With PBEsol+DMFT, we obtain for Ti2FeTe4 in C2/m, No. 12 a largest local d moment surviving at long times in the paramagnet of 0.667 Bohr magnetons, a maximum short-time (τ = 0) d-shell moment of 1.762 Bohr magnetons and a quasiparticle mass enhancement 1/Z of 1.500.

With rev-vdW-DF2, we obtain for γ-SeO2 ((001) plane strained biaxially by -2%) an atomic volume of 14.1 A^3/atom. When unstrained SeO2 (P42/mbc) is measured, the volume is 14.58 Å³/atom (139 K, diffraction).

With r2SCAN, we obtain for NiPt3MnFe in P4mm, No. 99 (under an applied pressure of 6 GPa) (remark: not the ground state) a calculated band gap of 0.00 eV.

Calculations on C6H14O5 in C2 (at 3 GPa) with rVV10 yield a calculated band gap of 5.71 eV.

With MS1, we obtain for MgZrCo2 in Fm-3m a density of states within about 0.2 eV of the Fermi energy of 0.266 states/eV per atom and a mean magnitude of the group velocity on the Fermi surface of 2.775 10⁵ m/s.

With MACE-MPA-0 (machine-learned potential), we obtain for Sn5STe4 in R-3m, No. 166 a compression modulus of 40 GPa.

With PBEsol, we obtain for Pd3Ni3Ta2Mg4 in P4/mmm, No. 123 a compression modulus of 124 GPa.

Calculations on Mg3Pd4Hg2 in P-3m1 with PBEsol yield a density of states within about 0.2 eV of the Fermi energy of 0.350 states/eV per atom.